First-principles data

Crystal; Symmetry; Functional; Remark; Highest zone-center phonon [cm-1]; measured
Zr2AlO (zirconium aluminum oxide); P63/mmc, No. 194; HSE06; without LO-TO splitting; 474; -
intermetallic Ti4MnCu3; P4/mmm, No. 123; MACE-MPA-0 (machine-learned potential); without LO-TO splitting; 248; -
AsBa4Se3; Pm-3m, No. 221; PBEsol; without LO-TO splitting; 131; -
MnFe2MgN (manganese iron magnesium nitride); P4/mmm, No. 123; MACE-MPA-0 (machine-learned potential); without LO-TO splitting; 503; -
Pd4In; Imma; PET-OMat-S (machine-learned potential); without LO-TO splitting; 211; -
Ag2Cu2EuGe4La; C222, No. 21; SevenNet-0 (machine-learned potential); without LO-TO splitting; 226; -
Y2Cu2S5; P42/m; r2SCAN; without LO-TO splitting; 336; -
CGe3Pb4; P3m1, No. 156; SevenNet-l3i5 (machine-learned potential); "doubtful: it relaxed to a cell whose proportions differ from the given one's by over 8%; without LO-TO splitting"; 399; -
intermetallic ZrNb9; P4/mmm, No. 123; SevenNet-l3i5 (machine-learned potential); without LO-TO splitting; 190; -
intermetallic Ni3Li; Pmm2, No. 25; PET-OMat-S (machine-learned potential); without LO-TO splitting; 474; -
TiWRu2Si4 (titanium tungsten ruthenium silicide); P2/m, No. 10; PET-OMat-S (machine-learned potential); without LO-TO splitting; 419; -
HfPt8; I4/mmm; PET-OMat-S (machine-learned potential); without LO-TO splitting; 161; -
intermetallic Y6Ir4AgAu; I4/mmm, No. 139; MACE-MPA-0 (machine-learned potential); without LO-TO splitting; 179; -
Pb2HgSeTe2; Imm2; PET-MAD-S 1.6 (machine-learned potential); without LO-TO splitting; 110; -
Ti3VCr2N2 (titanium vanadium chromium nitride); P-3m1, No. 164; PET-OMat-S (machine-learned potential); without LO-TO splitting; 610; -
RbAgC2 (rubidium silver carbide); P42/mmc, No. 131; PBEsol+D3; without LO-TO splitting; 1992; RbAgC2 (P4/mmm): highest zone-centre phonon = 1961 cm⁻¹ (powder, Raman)